CuCr₂P₂N₅ [Cmc2₁]
functional: DFT-HSE06
theoretical lowest direct bandgap: 1.98 eV

Na₂MgZrS₄ [P2/m], gap: G0W0
functional: G0W0@r²SCAN
theoretical lowest direct QP bandgap (G0W0, before subtracting the exciton binding energy): 2.56 eV

Cd7ZnTe8 [F-43m]
functional: r²SCAN+rVV10
ΔEf: -0.51 eV per atom

AgMg₂InSe₄ [Cm]
functional: r²SCAN+rVV10
theoretical E_gap: 0.59 eV

Ca₂Mg(CO₃)₃ [C2]
functional: DFT-r2SCAN
B0: 78 GPa

HfNb [Imma]
functional: DFT-r2SCAN
ΔEf: 0.05 eV per atom

PdTe₄ [Pmna]
functional: r²SCAN+rVV10
B0: 41 GPa

Lu₅Y₅Ni₄Pt₄Cu₂Pb₂Sb₈ [I4̄]
functional: DFT-r2SCAN
mass per unit volume: 9.60 g/cc
atomisation energy per atom: 4.92 eV per atom

chalcopyrite CuGaS₂ [I4̄2d]
functional: DFT-r2SCAN
atomic volume: 18.6 Å³/atom
experiment: volume = 18.75 Å³/atom (diffraction)

MgFeSi(PO₄)₃ [R3c]
functional: r²SCAN+U
largest atomic magnetic moment: 3.95 Bohr magnetons
saturation magnetization: 0.00 T
energy by which FM order is favored over the best competing order: -19 meV per magnetic atom

Heusler alloy Ru₂TiGe
functional: DFT-r2SCAN
B0: 250 GPa

Ba₃CaPd₃Si₂₀ [Pm3̄n]
functional: DFT-r2SCAN
magnetic moment: 0.00 μ_B/atom

Cu₂Ag₂Sn [R3̄m]
functional: r²SCAN+rVV10
ΔEf: 0.09 eV per atom

(NO)(PF₆) [P1]
functional: r²SCAN+rVV10
ΔEf: -2.14 eV per atom

ordered Hf₀.₅Ti₀.₅C [R3̄m]
functional: r²SCAN, from the Fermi surface
average plasma frequency ωp: 3.79 eV

Ra2Pb [Pnma], (112) surface
functional: DFT-r2SCAN
surface energy σ: 0.45 J/m^2

BeTe [R3m]
functional: DFT-r2SCAN
ΔEf: -0.46 eV per atom

Hg2Zn3Se5 [Imm2]
functional: r²SCAN+rVV10
B0: 61 GPa

Mg₂Mn₃F₁₀ [C2/m], temperature: 300
functional: Boltzmann equation in PET-OMat, on a structure that the potential relaxed and DFT didn't
mean lattice thermal conductivity κL at 300 K (BTE, machine learning potential): 5.70 W/(m K)
largest principal value of the lattice thermal conductivity tensor at 300 K (machine learning interatomic potential, phonon BTE): 8.51 W/(m K)
κL along the lowest-κ direction at 300 K (MLIP, BTE): 3.81 W/(m K)
κL,max/κL,min at 300 K (MLIP, BTE): 2.23
average isotopically pure lattice thermal conductivity at 300 K (BTE, machine-learning potential): 5.71 W/(m K)
MLIP-BTE average phonon linewidth normalized by frequency at 300 K: 2.52 %

Li2ScAg11B4 [P-3m1]
functional: DFT-r2SCAN
atomic volume: 14.8 Å³/atom

FePt3O6 [Cmmm], double counting: following, bands: pbesol, kelvin: 600, wavelength: 633
functional: PBEsol+DMFT at 600 K with no U on the anions
theoretical paramagnetic bandgap Eg in the dynamical mean-field theory optics calculation: 0.5 eV
633 nm optical reflectivity within DMFT: 35 %
α(633 nm) from DMFT: 20.1 per μm
photon energy at α = 5 × 10⁴ cm⁻¹ for an insulator in DMFT: 0.8 eV
fraction of incident solar energy absorbed by the 200 nm insulating layer in DMFT: 86 %

La₄Si₂O₇S₃ [I4₁/amd]
functional: an optimally tuned hybrid (PBE-based)
tuned short-range Fock exchange fraction α: 33.1 %
spread of the Wannier function used for tuning: 2.37 Å²

Bi8W7S14 [P3]
functional: DFT-HSE06
remark: without spin-orbit coupling
theoretical E_gap: 0.40 eV

ReGaSi [P4/nmm]
functional: DFT-r2SCAN
mass per unit volume: 11.56 g/cc
formation energy with respect to competing phases: -43 meV per atom
atomisation energy per atom: 5.34 eV per atom